crystal  space group  case  method  result  experiment
Ag$_{2}$TaNbO$_{6}$  R3, #146  -  MACE-MPA-0 (machine-learned potential)  VRH shear modulus G 38.98 GPa; Young's modulus (Voigt–Reuss–Hill average) 105.8 GPa; elastic constant C$_{11}$ 201.7 GPa; elastic constant C$_{12}$ 103.1 GPa; elastic constant C$_{13}$ 82.52 GPa; elastic constant C$_{33}$ 176.8 GPa  -
CsHSO4  P21/c  -  HSE06@PBE  calculated smallest valence-to-conduction band gap at the same k-point 7.567 eV  -
In5Ga3Te8  P3m1  -  r2SCAN+D3(BJ)  calculated smallest valence-to-conduction band gap at the same k-point 0.563 eV  -
NbW$_{3}$Se$_{8}$  Imm2, #44  at 4 GPa  GFN1-xTB (tight binding)  calculated band gap 0.00 eV  -
Nb$_{2}$Se$_{3}$  P2$_{1}$/m, #11  +2.4% uniaxial strain along [100]  PET-OMAD-S (machine-learned potential)  V/N 19.8 Å³/atom  unstrained Nb2Se3 (P21/m): volume = 20.02 Å³/atom (diffraction)
Zn$_{2}$HgSeTe$_{2}$  I$\bar{4}$m2, #119  on the lattice of Cd2HgSeTe2  PBEsol+D3  K$_{0}$ 26 GPa  -
TaSb2BiO10  Amm2  -  DFT (PBEsol)  formation enthalpy -1.43 eV/atom  -
NbMo$_{3}$S$_{8}$  P$\bar{6}$m2, #187  +3% biaxial strain in the (0001) plane  DFT (PBE)  calculated band gap 0.00 eV  -